Calculated properties

Ba2CN2Br2 (C2/m, #12) by SG4 => mean electronic relative permittivity 3.468, long-wavelength refractive index (mean over directions) 1.862
gallium aluminum nitride (GaAlN2) (R3m, #160), (0001) in-plane biaxial strain of +2% by SCAN => energy relative to the unstrained cell 12.82 meV/atom, mean in-plane stress, positive in tension 9.100 GPa
YHBr2 (P63/mmc, #194), (0001) in-plane biaxial strain of +2.4% by B3PW91 => computed band gap 4.8 eV
Al2AsPSe8 (C2, #5) by r²SCAN+D3(BJ) (remark: doubtful: it relaxed to a cell whose proportions differ from the given one's by over 8%) => mean electron effective mass 0.78 m_e
wurtzite gallium arsenide (P63mc, #186), shear strain of +4.5% between the [0001] and [11-20] directions by HISS => computed smallest direct gap 1.690 eV, energy relative to the unstrained cell 6.134 meV/atom, shear stress 1.944 GPa; vs expt.: unstrained GaAs (zincblende, F-43m): band gap 1.42 eV (300 K, spectroscopic ellipsometry)
HgIn4As4S (R3m, #160) by DFT-HSE06 => computed smallest direct gap 0.319 eV, hole mass (harmonic mean over directions) 0.069 m_e
K3BrCl2F6 (C2/m, #12) by DFT-HSE06 (remark: doubtful) => hole mass (harmonic mean over directions) 5.169 m_e
lithium aluminum selenide (I-42d, #122) by CAM-B3LYP+SOC => computed smallest direct gap 6.700 eV; vs expt.: LiAlSe2 (Pna21): band gap 3.6 eV (powder, optical band gap)
chalcopyrite magnesium silicon phosphide by optB86b-vdW => computed smallest direct gap 1.335 eV; vs expt.: band gap 2.03 eV (chalcopyrite)
lutetium oxysulfide (P-3m1, #164) by DFT-PBEsol => volume 15 Å³/atom
cadmium mercury zinc selenide (CdHg2Zn2Se5) (R3m, #160), +3.6% biaxial strain in (0001), no Poisson relaxation by DFT-r2SCAN => computed band gap 0.2 eV
K4H3F (I4/mmm) by DD-r²SCANH+SOC => computed smallest direct gap 6.852 eV
Hf2MnFeRu4 intermetallic (I4/mmm, #139) by DFT-r2SCAN => density 11.97 g/cm³, mean distance to the nearest neighbour 2.699 Å, lattice constant a 6.173 Å, lattice constant c 6.351 Å, mean distance from the Hf site to its 8 nearest neighbours 2.699 Å
W3RhAl4 (Cmmm) by PET-OMat-S (machine-learned potential) => volume 15 Å³/atom
cesium silver telluride (CsAgTe) (P-6m2, #187) by DFT-PBEsol => formation energy -0.6 eV/atom
Li2MgSnSe2Te2 (C2, #5) by DFT-r2SCAN => static dielectric constant 8